Computed values

Compound; Space group; Case; Method; Remark; Result; expt.
ordered Mg0.2Zn0.8O; R3m, No. 160; -; PBEsol; -; calculated minimum direct band gap 0.861 eV; Mg0.2Zn0.8O (alloy, Fm-3m): smallest direct gap 4.73 eV (film, abstract says band gap)
CoNi2RuSi4; Pm, No. 6; at a pressure of 6 GPa; PBEsol; -; net spin moment 0.0 μB per atom; -
ordered Cd0.5Hg0.5S; Pmn21, No. 31; -; PET-MAD-S 1.6 (machine-learned potential); -; "Hill-averaged shear modulus G_H 14.05 GPa; VRH-averaged elastic modulus E 38.96 GPa; ν_H 0.387; isotropic aggregate V_P 3.538 km/s; shear sound speed (polycrystalline) 1.520 km/s; elastic Debye temperature θ_D 173.2 K"; -
LaRu2P2; I4/mmm; +2.4% biaxial strain in the (110) plane; r2SCAN; -; "electronic DOS in a window of about ±0.2 eV centered on the Fermi energy 0.548 states/eV per atom; strain energy E_s 16.81 meV/atom; mean in-plane normal stress in the tension-positive convention 6.090 GPa"; -
A15 Mo3Pt; Pm-3n, No. 223; -0.8% [111] uniaxial strain; MACE-MPA-0 (machine-learned potential); -; "strain energy E_s 0.462 meV/atom; uniaxial stress σ (positive in tension) -1.181 GPa"; -
hexagonal GST225; -; -0.8% (0001) biaxial strain; LDA+SOC; doubtful: the gap is so narrow that the bands may be crossed or inverted; calculated bandgap energy 0.1 eV; unstrained Ge2Sb2Te5 (hexagonal, P-3m1): optical gap 0.5 eV
tungsten(IV) selenide; -; atomically thin sheet, isotropic in-plane strain of -0.5%; GFN1-xTB (tight binding); doubtful; conduction-band effective mass 0.49 m0; -
cubic BaTiO3; Pm-3m; -; SCAN; -; average volume per atom 13 Å^3/atom; volume 12.86 Å³/atom (diffraction)
ordered Hf0.25Zr0.25Ti0.5O2; Pm, No. 6; +1.5% [010] uniaxial strain; PBEsol; -; "unit-cell parameter a 5.621 Å; b 3.403 Å; lattice parameter c 7.171 Å; density ρ 6.381 g/cm^3; mean nearest-neighbour distance 1.965 Å; shortest bond length from O to its first coordination sphere 1.885 Å"; -
Al2PAs; R3m; +1.5% uniaxial strain along [0001]; PBE; -; "hole effective mass m_h* harmonically averaged over directions 0.274 m0; strain energy E_s 1.902 meV/atom; uniaxial stress σ (positive in tension) 1.935 GPa"; -
platinum monosilicide; P213, No. 198; -; PBE; -; electronic DOS in a window of about ±0.2 eV centered on the Fermi energy 0.240 states/eV per atom; -
lonsdaleite elemental silicon; -; +1.5% (0001) biaxial strain; LDA; -; calculated minimum direct band gap 0.704 eV; unstrained Si (Fd-3m): smallest direct gap 3.48 eV
ordered Ta0.2Nb0.8C; R-3m, No. 166; constrained to the TaNb4N5 lattice; PBE; -; "mean nearest-neighbour distance 2.207 Å; average C-site bond length (6 nearest neighbors) 2.211 Å"; -
ordered Mg0.125Zn0.875S; Pm, No. 6; -; PBE; -; conduction-band effective mass 0.19 m0; -
InAuO; Cmme, No. 67; at a pressure of 3 GPa; PBE; -; "distance from In to its farthest first-shell neighbor 2.337 Å; dilatation ΔV/V -7.619 %"; -
ordered Ta0.5Nb0.5RuCo; Imm2, No. 44; -; r²SCAN+rVV10; -; calculated bandgap energy 0.0 eV; -